{"formula": "monoclinic C₄H₇I₂NS₂", "sg": "No. 9", "case": "+1.6% uniaxial strain parallel to [010]", "xc": "GGA-PBEsol", "remark": "without LO-TO splitting", "highest Γ-point phonon frequency [cm^-1]": 3053}
{"formula": "cubic perovskite BaSiO₃", "sg": "No. 221", "xc": "rigid-ion Morse (force field)", "K0 [GPa]": 199}
{"formula": "Al2Se3", "sg": "Pna21", "xc": "GGA-PBEsol", "atomic volume [Å³/atom]": 21.5, "expt.": "Al2Se3 (Cc): volume = 24.63 Å³/atom (diffraction)"}
{"formula": "hexagonal MnFe₃", "sg": "No. 187", "xc": "GGA-PBEsol", "E_form [eV per atom]": -0.04}
{"formula": "hexagonal ordered BaCuP₀.₅As₀.₅", "sg": "No. 187", "xc": "PET-MAD-S 1.6 (machine-learned potential)", "atomic volume [Å³/atom]": 24.2}
{"formula": "triclinic C₁₂H₁₀CuN₁₂", "sg": "No. 2", "xc": "AK13", "magnetic moment [Bohr magnetons per atom]": 0.03}
{"formula": "monoclinic InSb", "sg": "No. 12", "xc": "r²SCAN", "E_form [eV per atom]": 0.14, "expt.": "InSb (F-43m): formation enthalpy = -30.5 kJ/mol, or -0.158 eV/atom"}
{"formula": "BaVAs2O8", "sg": "C2/m", "case": "at 15 GPa", "xc": "GGA-PBEsol", "calculated band gap [eV]": 0.00}
{"formula": "triclinic C₂₈H₃₀O₂S₂", "sg": "No. 2", "case": "P = 1 GPa", "xc": "r2SCAN+D3(BJ)", "minimum optical phonon frequency ω_min at the Γ point (imaginary modes negative) [cm^-1]": 45.19}
{"formula": "Ba2CdO3", "sg": "Pnma", "xc": "DFT-LDA", "calculated direct gap Eg,dir [eV]": 1.921}
{"formula": "NiCo4Ge2", "sg": "R-3m", "case": "+1.5% biaxial strain in the (0001) plane, other dimensions held", "xc": "HISS", "magnetic moment [Bohr magnetons per atom]": 1.08}
{"formula": "triclinic ZrS₂I₂", "sg": "No. 2", "case": "biaxial ε∥ = +1.5%, (001) plane", "xc": "r2SCAN+D3(BJ)", "atomic volume [Å³/atom]": 31.6}
{"formula": "orthorhombic PdS₂", "sg": "No. 58", "case": "biaxial ε∥ = +2.4%, (100) plane", "xc": "HSE", "density of states within about 0.2 eV of the Fermi energy [states/eV per atom]": 0.387}
{"formula": "orthorhombic CdSiSbAs", "sg": "No. 24", "xc": "HSE", "calculated band gap [eV]": 0.81}
{"formula": "tetragonal TaFe₆Zn", "sg": "No. 123", "xc": "PET-OMat-S (machine-learned potential)", "minimum optical phonon frequency ω_min at the Γ point (imaginary modes negative) [cm^-1]": 103.8}
{"formula": "Hf2ZrPd4Ge2Si2", "sg": "Immm", "case": "on the lattice of Hf2ZrNi4Ge2Si2", "xc": "HSE", "density of states within about 0.4 eV of the Fermi energy [states/eV per atom]": 0.169}
{"formula": "Ni2PtAl5", "sg": "Imm2", "xc": "SevenNet-l3i5 (machine-learned potential)", "E_form [eV per atom]": -0.52}
{"formula": "La4Ge2SSe", "sg": "Cmmm", "xc": "GGA-PBEsol", "density of states within about 0.4 eV of the Fermi energy [states/eV per atom]": 0.371, "E − E(P2/m ordering) [meV per atom]": -41.91}
{"formula": "orthorhombic ordered In₀.₆Al₀.₄P₀.₈As₀.₂", "sg": "No. 44", "xc": "B3PW91", "calculated direct gap Eg,dir [eV]": 2.282}
{"formula": "monoclinic Nb₃W₆Mo₂", "sg": "No. 12", "xc": "PET-OMat-S (machine-learned potential)", "E_form [eV per atom]": -0.05}
{"formula": "tetragonal ordered BaMg₂Zn₀.₅Cd₀.₅Ni", "sg": "No. 99", "xc": "GGA-PBEsol", "calculated band gap [eV]": 0.00}
{"formula": "VNi2Si", "sg": "P21/m", "case": "at 20 GPa", "xc": "r²SCAN", "atomic volume [Å³/atom]": 10.6}
{"formula": "TiCo", "sg": "Pm-3m", "case": "-1% biaxial strain in the (110) plane", "xc": "MEAM (force field)", "atomic volume [Å³/atom]": 12.3}
{"formula": "orthorhombic ordered W₀.₃₇₅Mo₀.₆₂₅", "sg": "No. 44", "case": "using the Nb₃Mo₅ cell parameters", "xc": "HSE", "density of states within about 0.2 eV of the Fermi energy [states/eV per atom]": 0.411}
{"formula": "Ca2N2Br", "sg": "C2/c", "case": "+1% biaxial strain in the (010) plane", "xc": "r²SCAN", "atomic volume [Å³/atom]": 18.3}
{"formula": "orthorhombic ordered Mo₀.₂₅W₀.₇₅Te₂", "sg": "No. 44", "case": "biaxial ε∥ = +2%, (010) plane", "xc": "r2SCAN+rVV10", "remark": "doubtful", "harmonic average of the effective mass of holes over crystal directions [mₑ]": 1.093}
{"formula": "tetragonal Ca₂VO₄", "sg": "No. 139", "case": "using the Sr₂VO₄ cell parameters", "xc": "PBEsol+DMFT", "highest long-lived on-site d-electron moment in the paramagnetic (PM) phase [Bohr magnetons]": 0.714, "largest equal-time local magnetic moment of any d shell [Bohr magnetons]": 1.582, "quasiparticle mass enhancement 1/Z": 2.213}
{"formula": "MgZn3STe3", "sg": "R3m", "xc": "PET-OMat-S (machine-learned potential)", "minimum optical phonon frequency ω_min at the Γ point (imaginary modes negative) [cm^-1]": 32.39}
{"formula": "CrSi2", "sg": "Fddd", "case": "+1.12% shear strain between [010] and [100]", "xc": "PBE0-1/3", "calculated direct gap Eg,dir [eV]": 2.224, "median of the energy distribution of optical transitions [eV]": 5.317, "expt.": "unstrained CrSi2 (P6222): smallest direct gap = 0.67 eV (optical absorption)"}
{"formula": "monoclinic C₆Br₆", "sg": "No. 14", "case": "(100) biaxial strain, ε∥ = +1.5%, ε⊥ = 0", "xc": "HSE06+D3", "average nearest-neighbor distance ⟨dNN⟩ [Å]": 1.634, "smallest first-neighbour distance of carbon [Å]": 1.397, "maximum first-shell bond length around carbon [Å]": 1.397}
{"formula": "tetragonal YInOS₂", "sg": "No. 129", "xc": "GGA-PBEsol", "average electron effective mass [mₑ]": 0.98}
{"formula": "tetragonal Ca₂GeO₄", "sg": "No. 139", "case": "P = 16 GPa", "xc": "HSE", "a-axis length [Å]": 3.616, "c [Å]": 11.47, "calculated density [g/cm³]": 4.802, "average nearest-neighbor distance ⟨dNN⟩ [Å]": 1.933, "expt.": "Ca2GeO4 (K2NiF4 type, I4/mmm) at ambient pressure: a = 3.7, c = 11.88 Å (298 K, X-ray powder diffraction), density = 4.42 g/cm³ (298 K, X-ray density, X-ray powder diffraction)"}